{"formula": "Sn3GeSe8", "sg": "P2/m", "xc": "rev-vdW-DF2", "remark": "doubtful: the gap is so narrow that the bands may be crossed or inverted", "computed band gap Eg [eV]": 0.1}
{"formula": "anti-CdI2-type Ta2C", "case": "pressurized to 20 GPa", "xc": "PBEsol", "computed band gap Eg [eV]": 0.0, "observed": "Ta2C (P-3m1) at ambient pressure: band gap = 0 eV (a metal, no gap)"}
{"formula": "Cd3Se2Te", "sg": "P3m1", "case": "+3% equibiaxial strain in (0001), other strain components zero", "xc": "PBEsol+D3(BJ)", "remark": "doubtful: the gap is so narrow that the bands may be crossed or inverted", "computed band gap Eg [eV]": 0.1}
{"formula": "rosiaite (PbSb2O6)", "case": "pressurized to 6 GPa", "xc": "HSE06@PBE", "computed band gap Eg [eV]": 3.0, "observed": "PbSb2O6 (P-31m): optical gap = 3.54 eV (taking the edge as indirect, at an unstated temperature, by diffuse reflectance, on a powder)"}
{"formula": "CaCO3", "sg": "Pnma", "case": "+0.8% biaxial strain in the (001) plane", "xc": "r2SCAN", "computed band gap Eg [eV]": 5.5}
{"formula": "TlGaTe2", "sg": "P4/mmm", "xc": "r2SCAN", "computed band gap Eg [eV]": 0.0, "observed": "TlGaTe2 (I4/mcm): band gap = 1.2 eV (indirect)"}
{"formula": "HfWTi2O8", "sg": "Cm", "case": "ε = +4.5% along [010], all other strain components zero", "xc": "r2SCAN", "computed band gap Eg [eV]": 0.0}
{"formula": "KNa3In2Al2", "sg": "P-4m2", "case": "+1% uniaxial strain along [110]", "xc": "PBE+D3", "computed band gap Eg [eV]": 0.0}